Simulation summary

ZnMn6O7 (space group R-3m) by r2SCAN+U => volume 10.8 Å³/atom
Ca3CrN3 (space group Cmcm) by DFT-PBE => density 3.25 g/cm³, energy above competing phases -43 meV/atom, cohesive energy 4.59 eV/atom, states at Fermi level 0.10 per eV per atom
La3In (space group P63/mmc) by DFT-r2SCAN => density 6.69 g/cm³, energy above competing phases -21 meV/atom, cohesive energy 3.94 eV/atom, states at Fermi level 1.10 per eV per atom
K2Ge2O5 (space group R3) by DFT-r2SCAN => electronic permittivity by r2SCAN 2.76
Rb4Mn3Br12 (space group R-3m) by r2SCAN+U+rVV10 (remark: the magnetic order is undecided) => largest atomic moment 4.49 μB, magnetisation 0.26 T, size of the spin polarisation at Fermi level 100 %, lead of parallel spins over the best other order 2 meV per magnetic atom
Na4NiFe3O8 (space group C2/m) by DFT-r2SCAN => volume 10.4 Å³/atom
Cs2CuAs (space group Cmcm) by DFT-HSE06 => calculated band gap 1.70 eV
FeBr3 (space group Pnnm) by r2SCAN+U+rVV10 => largest altermagnetic splitting 0.19 eV, mean altermagnetic splitting 0.040 eV, lead of the best altermagnetic order over the best other 5.7 meV per magnetic atom
NdThOs3Si3 (space group Pmmn) by DFT-r2SCAN => volume 18.7 Å³/atom
BaAu2O4 (space group I4_1/a) by DFT-r2SCAN => energy of formation -1.22 eV/atom
ThCuSn (space group I4_1md) by DFT-PBE => energy of formation -0.44 eV/atom
Lu5Os3Ir8B2 (space group C2/m), non-spin-polarized by DFT-r2SCAN => density 17.34 g/cm³, cohesive energy 7.10 eV/atom, states at Fermi level 0.694 per eV per atom
Li3MnFe2F12 (space group I4_1md) by r2SCAN+U => largest atomic moment 4.03 μB, magnetisation 0.00 T, lead of parallel spins over the best other order -39 meV per magnetic atom
CsRbV2F6 (space group P-6m2) by DFT-r2SCAN => calculated least direct gap 2.51 eV
M-YbTaO4 by DFT-r2SCAN => energy given off on taking up solid Si 1.57 eV per Si atom, mass that the first step takes up as Si 2.0 %
FeCrO3 (space group R3c) by DFT-HSE06 => calculated band gap 3.35 eV; vs lab value: FeCrO3 (alloy, R-3c): band gap = 1.67 eV (diffuse reflectance at room temperature)